{"compound": "Ba3In2O6", "space_group": "I4/mmm", "method": "DFT (PBEsol)", "lattice constant a [Å]": 4.188, "lattice constant c [Å]": 21.42, "density [g/cm³]": 6.519, "mean distance to the nearest neighbour [Å]": 2.241, "shortest distance between two atoms [Å]": 2.081, "experiment": "a = 4.187, c = 21.704 Å (diffraction)"}
{"compound": "MoSe2Te2W", "space_group": "P3m1", "method": "PBE+D3(BJ)", "lattice constant a [Å]": 3.382, "lattice constant c [Å]": 13.23}